At the DFT (PBEsol) level, Ga2AlP2As (P-3m1, #164) (under an applied pressure of 1.5 GPa) shows a unit cell dimension a of 3.582 Å, a c of 9.069 Å, a theoretical density of 4.998 g cm⁻³, a mean distance to the closest neighbouring atom of 2.535 Å, a minimum first-shell distance around Ga of 2.507 Å and a maximum first-shell Ga–neighbour separation r_max of 2.660 Å. According to DFT (r2SCAN), Ti2VMoN2 (Imm2, #44) (uniaxially strained by -2% along [001]) has a unit cell dimension a of 4.047 Å, a lattice parameter b of 4.267 Å, a c of 8.177 Å, a theoretical density of 6.366 g cm⁻³, a mean distance to the closest neighbouring atom of 1.989 Å and a minimum first-shell distance around Ti of 2.000 Å. At the DFT (r2SCAN) level, MoNi5 (P-1, #2) shows a unit cell dimension a of 3.522 Å, a lattice parameter b of 4.382 Å, a c of 5.039 Å, a theoretical density of 9.635 g cm⁻³, a mean distance to the closest neighbouring atom of 2.485 Å and an average nearest-neighbor distance around Mo (CN = 12) of 2.512 Å. According to DFT (r2SCAN), LaYMo2N6 (Amm2) has a unit cell dimension a of 6.162 Å, a lattice parameter b of 3.485 Å, a c of 13.40 Å, a theoretical density of 5.814 g cm⁻³, a mean distance to the closest neighbouring atom of 1.962 Å and a minimum first-shell distance around Y of 2.424 Å. According to DFT (r2SCAN), MgCd2ZnTe4 (Pmm2) has a unit cell dimension a of 4.533 Å, a lattice parameter b of 9.100 Å, a c of 6.423 Å, a theoretical density of 5.170 g cm⁻³ and a mean distance to the closest neighbouring atom of 2.735 Å. According to DFT (r2SCAN), Pb3CdSn2Te6 (Amm2, #38) has a unit cell dimension a of 6.427 Å, a lattice parameter b of 6.434 Å, a c of 19.18 Å, a theoretical density of 7.271 g cm⁻³ and a mean distance to the closest neighbouring atom of 3.109 Å. At the DFT (r2SCAN) level, HfTaNbC3 (P3m1, #156) (ε_biax = +1.2% in the (11-20) plane) shows a unit cell dimension a of 3.225 Å, a c of 7.919 Å, a theoretical density of 11.47 g cm⁻³, a mean distance to the closest neighbouring atom of 2.254 Å, a minimum first-shell distance around C of 2.226 Å and a maximum first-shell C–neighbour separation r_max of 2.334 Å. At the DFT (r2SCAN) level, CsKTe (F-43m, #216) shows a unit cell dimension a of 8.636 Å, a theoretical density of 3.090 g cm⁻³, a mean distance to the closest neighbouring atom of 3.739 Å and an average nearest-neighbor distance around K (CN = 4) of 3.739 Å. According to DFT (r2SCAN), CdZnS2 (P3m1, #156) has a unit cell dimension a of 3.965 Å, a c of 6.583 Å, a theoretical density of 4.483 g cm⁻³, a mean distance to the closest neighbouring atom of 2.386 Å, a minimum first-shell distance around Zn of 2.323 Å and a maximum first-shell Zn–neighbour separation r_max of 2.397 Å. According to DFT (r2SCAN), TaRh2B4 (Immm, #71) (uniaxially strained by -1.5% along [001]) has a unit cell dimension a of 3.145 Å, a lattice parameter b of 3.290 Å, a c of 12.72 Å, a theoretical density of 10.85 g cm⁻³, a mean distance to the closest neighbouring atom of 2.005 Å and a minimum first-shell distance around B of 1.791 Å. At the DFT (r2SCAN) level, KCP (Cc) shows a unit cell dimension a of 8.289 Å, a lattice parameter b of 4.671 Å, a c of 9.625 Å, a theoretical density of 1.488 g cm⁻³, a mean distance to the closest neighbouring atom of 2.044 Å and a conventional unit cell angle β of 100.5 degrees. At the DFT (r2SCAN) level, 2H delafossite silver aluminium oxide (ε_biax = +1% in the (0001) plane) shows a unit cell dimension a of 2.908 Å, a c of 12.22 Å, a theoretical density of 6.191 g cm⁻³, a mean distance to the closest neighbouring atom of 1.973 Å, a minimum first-shell distance around O of 1.927 Å and a maximum first-shell O–neighbour separation r_max of 2.109 Å. When unstrained AgAlO2 (P63/mmc) is measured, a = 2.896, c = 12.219 Å (structure determination). According to DFT (r2SCAN), KNaO (P4/nmm, #129) has a unit cell dimension a of 3.966 Å, a c of 6.175 Å, a theoretical density of 2.669 g cm⁻³, a mean distance to the closest neighbouring atom of 2.454 Å and an average nearest-neighbor distance around Na (CN = 4) of 2.357 Å. Measurements on it find a = 4.002, c = 6.214 Å (powder and single-crystal diffraction). According to hybrid DFT (HSE06), GaBF4 (I-42m, #121) has a unit cell dimension a of 5.310 Å, a c of 6.904 Å, a theoretical density of 2.671 g cm⁻³ and a mean distance to the closest neighbouring atom of 1.626 Å. At the r2SCAN+D3(BJ) level, TiSe2 (titanium(IV) selenide) (P63mc, #186) (ε_biax = -1.6% in the (0001) plane) shows a unit cell dimension a of 3.476 Å, a c of 12.43 Å, a theoretical density of 5.257 g cm⁻³, a mean distance to the closest neighbouring atom of 2.532 Å, a minimum first-shell distance around Se of 2.531 Å and a maximum first-shell Se–neighbour separation r_max of 2.536 Å. Experimentally, unstrained TiSe2 (hexagonal, P-3m1) has a density of 5.26 g/cm³. According to DFT (r2SCAN), CrCo2Al (Fm-3m) has a unit cell dimension a of 5.665 Å, a theoretical density of 7.190 g cm⁻³, a mean distance to the closest neighbouring atom of 2.453 Å, a minimum first-shell distance around Co of 2.453 Å and a maximum first-shell Co–neighbour separation r_max of 2.453 Å. In experiments on CrCo2Al (Fm-3m), a = 5.727 Å. At the DFT (r2SCAN) level, TiSiC2 (R3m, #160) shows a unit cell dimension a of 3.184 Å, a c of 16.03 Å, a theoretical density of 3.540 g cm⁻³, a mean distance to the closest neighbouring atom of 1.930 Å, a minimum first-shell distance around Si of 1.897 Å and a maximum first-shell Si–neighbour separation r_max of 1.927 Å. According to DFT (r2SCAN), AuInS2 (R-3m, #166) has a unit cell dimension a of 3.884 Å, a c of 21.91 Å, a theoretical density of 6.544 g cm⁻³, a mean distance to the closest neighbouring atom of 2.368 Å, a minimum first-shell distance around In of 2.628 Å and a maximum first-shell In–neighbour separation r_max of 2.628 Å. According to r2SCAN+D3(BJ), BeTe (beryllium telluride) (P-3m1, #164) has a unit cell dimension a of 3.942 Å, a c of 6.965 Å, a theoretical density of 4.839 g cm⁻³ and a mean distance to the closest neighbouring atom of 2.450 Å. As measured, BeTe (zincblende, F-43m) has a density of 5.09 g/cm³ (calculated density). According to hybrid DFT (HSE06), rhombohedral BaBiO3 (R-3) has a unit cell dimension a of 6.175 Å, a c of 14.93 Å, a theoretical density of 7.969 g cm⁻³ and a mean distance to the closest neighbouring atom of 2.249 Å. As measured, BaBiO3 (R-3) has a = 6.173, c = 15.015 Å (diffraction). As measured, BaBiO3 (orthorhombic) has a density of 7.88 g/cm³. According to DFT (r2SCAN), MgSiPAs (I212121, #24) has a unit cell dimension a of 5.771 Å, a lattice parameter b of 5.848 Å, a c of 10.44 Å, a theoretical density of 2.985 g cm⁻³ and a mean distance to the closest neighbouring atom of 2.357 Å. According to DFT (r2SCAN), beta-Ge3N4 (P63/m) has a unit cell dimension a of 8.051 Å, a c of 3.083 Å, a theoretical density of 5.256 g cm⁻³, a mean distance to the closest neighbouring atom of 1.836 Å and a closest interatomic contact involving germanium of 1.833 Å. When it is measured, a = 8.028, c = 3.077 Å (β). When Ge3N4 (phase not stated) is measured, the density is 5.25 g/cm³ (300 K). According to DFT (r2SCAN), Ta2O5 (C2/m) has a unit cell dimension a of 8.446 Å, a lattice parameter b of 6.764 Å, a c of 5.603 Å, a mean distance to the closest neighbouring atom of 1.867 Å and a conventional unit cell angle β of 130.0 degrees. According to DFT (PBEsol), Nb10CoRh (C2/m) (+1.5% biaxial strain in the (100) plane) has a unit cell dimension a of 8.943 Å, a lattice parameter b of 6.573 Å, a c of 7.217 Å, a theoretical density of 9.015 g cm⁻³, a mean distance to the closest neighbouring atom of 2.763 Å and a minimum first-shell distance around Co of 2.759 Å. According to DFT (r2SCAN), Fe2O3 (R-3c) has a unit cell dimension a of 4.778 Å, a c of 13.11 Å, a theoretical density of 6.136 g cm⁻³, a mean distance to the closest neighbouring atom of 1.889 Å and an average nearest-neighbor distance around Fe (CN = 6) of 1.919 Å. As measured, it has a = 5.035, c = 13.749 Å (α, 298 K) and a density of 5.26 g/cm³ (hematite, from specific gravity). According to DFT (PBEsol), VFeCoSi (F-43m, #216) has a unit cell dimension a of 5.586 Å, a theoretical density of 7.385 g cm⁻³ and a mean distance to the closest neighbouring atom of 2.419 Å. At the hybrid DFT (HSE06) level, ZnTe (zinc telluride) (P6422, #181) (uniaxially strained by +2.25% along [0001]) shows a unit cell dimension a of 4.284 Å, a c of 9.949 Å, a theoretical density of 6.081 g cm⁻³, a mean distance to the closest neighbouring atom of 2.709 Å, a minimum first-shell distance around Zn of 2.709 Å and a maximum first-shell Zn–neighbour separation r_max of 2.709 Å. As measured, unstrained ZnTe (F-43m) has a density of 5.7 g/cm³ (300 K). At the DFT (PBEsol) level, Cs2TiF4Cl2 (C2/m, #12) (ε_biax = -0.8% in the (001) plane) (remark: doubtful) shows a unit cell dimension a of 11.16 Å, a c of 7.169 Å, a theoretical density of 3.248 g cm⁻³ and an ε_⊥ (normal to the (001) plane) of 0.488 %. According to DFT (PBEsol), YMn2Zn (R3m, #160) has a unit cell dimension a of 3.908 Å, a c of 15.02 Å, a theoretical density of 6.623 g cm⁻³ and a mean distance to the closest neighbouring atom of 2.488 Å. According to DFT (r2SCAN), Ta2S5 (C2/c, #15) has a unit cell dimension a of 15.18 Å, a lattice parameter b of 6.233 Å, a c of 6.721 Å, a theoretical density of 5.666 g cm⁻³, a mean distance to the closest neighbouring atom of 2.299 Å and a conventional unit cell angle β of 105.7 degrees. At the DFT (PBEsol) level, NbCoGe (P63mc, #186) shows a unit cell dimension a of 4.004 Å, a c of 6.137 Å, a theoretical density of 8.747 g cm⁻³ and a mean distance to the closest neighbouring atom of 2.428 Å. According to DFT (r2SCAN), CsRbCdZn2O4 (Cm, #8) has a unit cell dimension a of 14.01 Å, a lattice parameter b of 3.440 Å, a c of 6.552 Å, a theoretical density of 5.773 g cm⁻³, a mean distance to the closest neighbouring atom of 2.227 Å and a conventional unit cell angle β of 106.7 degrees.